At the PET-OMAD-S (machine-learned potential) level, ZnTiIr2 [Fm-3m] (-2.4% biaxial strain in the (111) plane) shows a volume per atom of 13.4 Å³/atom.
At the PBE+U level, Na4MnAuO5 [Cmcm, no. 63] shows an E_form of -1.56 eV/atom.
According to DFT (LDA), CuMnSb [I-4m2, no. 119] (ε_[100] = -4.5%, uniaxial) has a density of states within about 0.4 eV of the Fermi energy of 0.478 states/eV per atom and a largest atomic spin magnetic moment of 3.662 Bohr magnetons. When unstrained CuMnSb (cubic half-Heusler, F-43m) is measured, the ordered moment is 3.9 μB (for Mn).
According to DFT-HSE06, CuAlPt2F12 [P-1, no. 2] has a calculated minimum direct band gap of 1.540 eV.